First-principles data

[r2SCAN meta-GGA] TlLaF4 (space group #123): bulk elastic modulus = 61 GPa
[r2SCAN meta-GGA] In2Al4O9 (space group #165): bulk elastic modulus = 224 GPa
[r2SCAN meta-GGA] TiTaC2 (space group R-3m): bulk elastic modulus = 298 GPa
[r2SCAN meta-GGA] L12 Cu3Au: bulk elastic modulus = 161 GPa [experimental value: bulk modulus = 152 GPa]
[r2SCAN meta-GGA] thortveitite (scandium pyrosilicate): bulk elastic modulus = 173 GPa
[r2SCAN meta-GGA] Ba3Lu4O9 (space group R32): bulk elastic modulus = 118 GPa
[r2SCAN meta-GGA] ScHf (space group #187): bulk elastic modulus = 82 GPa
[r²SCAN+rVV10] BaB2S4 (space group #9): bulk elastic modulus = 36 GPa
[r2SCAN meta-GGA] Na2Sr6Ni (space group #225): bulk elastic modulus = 13 GPa
[r2SCAN meta-GGA] Ti3N (space group R-3c): bulk elastic modulus = 167 GPa
[r2SCAN meta-GGA] Fe3Co7 (space group #12): bulk elastic modulus = 201 GPa
[r2SCAN meta-GGA] Pu6In2C (space group #225): bulk elastic modulus = 60 GPa
[r2SCAN meta-GGA] ordered Hf0.25Ti0.75 (space group #194): bulk elastic modulus = 114 GPa
[r2SCAN meta-GGA] alpha-quartz-type GaAsO4 (space group P3121): bulk elastic modulus = 38 GPa
[r²SCAN+rVV10] cotunnite-type calcium difluoride: bulk elastic modulus = 92 GPa [experimental value: bulk modulus = 74.5 GPa (PbCl2 type)]
[r2SCAN meta-GGA] Y2MnC4 (space group #72): bulk elastic modulus = 120 GPa